Simulation summary

When tetragonal caesium perrhenate in I4₁/amd, no. 141 is calculated with PBEsol, the mean electron mass is 2.50 electron masses.
When VIrSi in F-43m is calculated with rSCAN, the mean electron mass is 0.38 electron masses.
We ran r2SCAN on SnHfSi₂O₈ in Imm2, no. 44 (at the lattice parameters of SnGeSi₂O₈) and found that its mean electron mass is 0.46 electron masses.
When B3AlN2P2 in P3m1 is calculated with PBEsol, the mean electron mass is 0.47 electron masses.
In the lab, SrTiO3 (Pm-3m) shows an electron mass of 1.5 mₑ (a cyclotron mass, at a low temperature, by quantum oscillations, on electron-doped single crystals). We ran PBE on SrTiO₃ (strontium titanium trioxide) in Amm2, no. 38 (at the lattice parameters of BaTiO₃) and found that its mean electron mass is 0.93 electron masses.
We ran PBEsol on beta-YPS (sheared by +3.38% between the [010] and [100] axes) and found that its mean electron mass is 0.50 electron masses.
When unstrained SiC (4H, P63mc) is measured, the electron mass is 0.36 m_e (300 K). We ran r2SCAN on 4H-SiC in P63mc (+1% uniaxial strain along [0001]) and found that its mean electron mass is 0.35 electron masses.
When Ge₂TeSe in Pmc2₁, no. 26 is calculated with rVV10, the mean electron mass is 0.21 electron masses.